Computed values

Calculations on TaSbSe5 (Cmcm, No. 63) with GGA-PBEsol yield a mean density of states in a window of roughly ±0.4 eV centred on EF of 0.365 states/eV per atom.

With SevenNet-l3i5 (machine-learned potential), we obtain for LuScAl2O6 (Imm2, No. 44) a formation energy per atom of -3.25 eV atom⁻¹.

With RPBE, we obtain for a sheet of MgPb2O3 a calculated lowest direct bandgap of 3.066 eV.

With GGA-PBE, we obtain for a sheet of SnGeRhVTe6 (+1.2% biaxial strain in its plane) (remark: doubtful) an IP of 4.91 eV.

Calculations on Bi2Sb2Se3Te3 (Pm, No. 6) ((001) plane strained biaxially by -1.5%, remaining dimensions unchanged) with PBEsol+D3 (remark: doubtful: the gap is so narrow that the bands may be crossed or inverted) yield a calculated bandgap of 0.12 eV.

With GGA-PBE, we obtain for Li2SrNb2O7 (Cmcm) (-0.75% biaxial strain in the (001) plane) a cell length a of 18.10 Å, a length of lattice vector b of 5.591 Å, a lattice parameter c of 5.650 Å, a crystallographic density Dx of 4.638 g/cm3, a nearest-neighbor distance averaged over all atoms of 2.012 Å and a shortest bond length from O to its first coordination sphere of 1.867 Å. In experiments on Li2SrNb2O7 (Cmcm), a = 18.007, b = 5.598, c = 5.592 Å (diffraction, on the paper's own axes).

With GGA-PBEsol, we obtain for ErNbS4 (I-4m2) a formation energy per atom of -0.92 eV atom⁻¹.

With GW (G0W0 from PBE), we obtain for cubic SrHfO3 (Pm-3m) a calculated lowest direct bandgap of 5.755 eV. As measured, SrHfO3 (Pnma) has a band gap of 6.1 eV (film, spectroscopic ellipsometry).

With PET-OMAD-S (machine-learned potential), we obtain for PtAgPb (Imma, No. 74) (remark: doubtful: it relaxed to a cell whose proportions differ from the given one's by over 8%) a formation energy per atom of 0.01 eV atom⁻¹.

Calculations on In2Al3P2As3 (R3m, No. 160) (at 4 gigapascals) with AM05 yield a calculated bandgap of 0.77 eV.

With PET-OMAD-S (machine-learned potential), we obtain for Sn5Si3 (P3m1, No. 156) a bulk modulus of 51 GPa.

With SevenNet-l3i5 (machine-learned potential), we obtain for SnMo2VS8 (P-6m2, No. 187) (remark: doubtful: it includes the strain energy of another functional's geometry) a formation energy per atom of -0.59 eV atom⁻¹.

Calculations on rocksalt caesium chloride (Fm-3m, No. 225) (ε_[111] = +1%, uniaxial) with GGA-PBE yield an E(ε) − E(0) of 0.146 meV atom⁻¹ and a σ (uniaxial, tension positive) of 0.112 GPa.

With AM05, we obtain for rock-salt YP (Fm-3m) a V/N of 22.0 Å3/atom. Measurements on YP (Fm-3m) find a volume of 22.57 Å³/atom (diffraction).

With GGA-PBE, we obtain for RbYS2 (R-3m, No. 166) ((11-20) plane strained biaxially by +2%) a strain perpendicular to the (11-20) plane of -1.000 %.

With PBEsol+D3(BJ), we obtain for AlB3N4 (Imm2, No. 44) (at 2 gigapascals) a conduction-band effective mass of 0.56 m0.

Calculations on Zn4Se3S (Pm-3m, No. 221) with GGA-PBE yield a bulk modulus of 75 GPa.

With r²SCAN, we obtain for Ta2ZrC3 (Immm) a crystallographic density Dx of 11.57 g/cm3, a nearest-neighbor distance averaged over all atoms of 2.247 Å, a cell length a of 3.206 Å, a length of lattice vector b of 4.545 Å, a lattice parameter c of 9.634 Å and a Zr-site bond length averaged over the 6 nearest neighbours of 2.298 Å.

Calculations on LaScNb2O8 (C2, No. 5) (constrained to the LaYNb2O8 lattice) with GGA-PBE (remark: doubtful) yield a directional harmonic mean hole mass ⟨1/mh*⟩⁻¹ of 1.786 m0.

With GGA-PBEsol, we obtain for Pb2GeSSe2 (Immm, No. 71) a V/N of 25.4 Å3/atom.

With GGA-PBEsol, we obtain for wurtzite boron nitride ((0001) plane strained biaxially by -0.75%) a strain perpendicular to the (0001) plane of 0.085 %.

Calculations on spinel cobalt rhodium oxide with mBJ yield a maximum local spin moment of 2.744 μB. When it is measured, the ordered moment is 3.11 μB (for Co, at 4 K, by neutron diffraction, on a powder).

Calculations on Sn5Ge4Si (R3m, No. 160) with r2SCAN+rVV10 yield a mean density of states in a window of roughly ±0.2 eV centred on EF of 0.131 states/eV per atom.

Calculations on a nanosheet of HfSe2 (hafnium(IV) selenide) with PET-OMat-S (machine-learned potential) (remark: without LO-TO splitting) yield a highest-frequency Γ mode without LO–TO splitting of 217 cm⁻¹.